Within PBE0@PBE, ordered Cd₀.₅Mg₀.₅S₀.₅Se₀.₅ (R3m) is found to have a calculated width of the largest electronic gap close to E_F of 3.189 eV and a calculated energy gap between occupied and unoccupied states of 3.189 eV.
W2SSe3 (P-6m2) was studied in HSE06@PBE, where its calculated width of the largest electronic gap close to E_F equals 1.010 eV and its calculated energy gap between occupied and unoccupied states equals 1.010 eV.
Within PBE+D3(BJ), a tellurium substitutional on sulfur (next to 1 Pt and 2 Sn) in SnPtS₄ (P2/m) (1 of 16 replaced) is found to have a calculated width of the largest electronic gap close to E_F of 0.560 eV and a calculated energy gap between occupied and unoccupied states of 0.560 eV.
Within HSE06@PBE, a neutral Ga-on-Al antisite (site 2 of 4) in GaAlN2 (Pm) (32-atom cell) (remark: doubtful) is found to have a calculated width of the largest electronic gap close to E_F of 4.207 eV.
Within PBE0@PBE, a selenium substitutional on sulfur in cubic ZrOS (1 of 8 replaced) is found to have a calculated width of the largest electronic gap close to E_F of 4.340 eV and a calculated energy gap between occupied and unoccupied states of 4.340 eV.
Experiment gives Hg3Bi2S2Cl8 (C2/m) a band gap of 3.26 eV (optical measurement). Hg₃Bi₂S₂Cl₈ (C2/m) was studied in optB86b-vdW, where its calculated width of the largest electronic gap close to E_F equals 2.964 eV and its calculated energy gap between occupied and unoccupied states equals 2.964 eV.
Ga substituting for Si (site 1 of 5) in SnSi5C6 (P3m1) (1 in 15) was studied in SCAN, where its calculated width of the largest electronic gap close to E_F equals 1.387 eV and its calculated energy gap between occupied and unoccupied states equals 0.000 eV.
A neutral arsenic antisite on the aluminum site (next to 2 As and 2 Sb) in ordered Ga₀.₂Al₀.₈As₀.₆Sb₀.₄ (Cm) (periodic cell with 30 atoms) was studied in HSE06@PBE, where its calculated width of the largest electronic gap close to E_F equals 0.856 eV and its calculated energy gap between occupied and unoccupied states equals 0.856 eV.
Measurements on Mg0.25Zn0.75O (alloy, wurtzite, P63mc) find a band gap of 3.8 eV (film, 300 K, optical absorption). Within revPBE, a neutral magnesium antisite on the zinc site (site 1 of 3) in ordered Mg₀.₂₅Zn₀.₇₅O (R3m) (periodic cell with 32 atoms) is found to have a calculated width of the largest electronic gap close to E_F of 1.228 eV and a calculated energy gap between occupied and unoccupied states of 1.228 eV.
Within DFT (PBEsol), a neutral Cl vacancy (site 1 of 2) in Na5Cl4Br (R-3m) (30-atom cell) is found to have a calculated width of the largest electronic gap close to E_F of 2.843 eV and a calculated energy gap between occupied and unoccupied states of 0.095 eV.
When CdCl2 (R-3m) is measured, the band gap is 6.4 eV (single crystal, near-normal-incidence reflectance). Within HSE06@PBE, CdCl2 (C2/m) is found to have a calculated width of the largest electronic gap close to E_F of 4.696 eV and a calculated energy gap between occupied and unoccupied states of 4.696 eV.
In₅GaP₄As₂ (P1) was studied in B3LYP, where its calculated width of the largest electronic gap close to E_F equals 1.461 eV and its calculated energy gap between occupied and unoccupied states equals 1.461 eV.
When ZnGeP2 (chalcopyrite, I-42d) is measured, the band gap is 2.2 eV (0 K, direct). Within r²SCANh, ZnGeP2 (P-4m2) is found to have a calculated width of the largest electronic gap close to E_F of 0.976 eV and a calculated energy gap between occupied and unoccupied states of 0.976 eV.
Within HSE06@PBE, As substituting for Bi in BaMg2Bi2 (P-3m1) (1 in 12) is found to have a calculated width of the largest electronic gap close to E_F of 1.108 eV and a calculated energy gap between occupied and unoccupied states of 1.108 eV.
ordered In₁.₅Ga₀.₅O₃ (R3) was studied in DFT-LDA, where its calculated width of the largest electronic gap close to E_F equals 0.957 eV and its calculated energy gap between occupied and unoccupied states equals 0.957 eV.
Within vdW-DF-cx, a neutral missing oxygen atom (4-fold site) in ordered Al₁.₅In₀.₅O₃ (R3) (periodic cell with 40 atoms) is found to have a calculated width of the largest electronic gap close to E_F of 2.734 eV and a calculated energy gap between occupied and unoccupied states of 2.734 eV.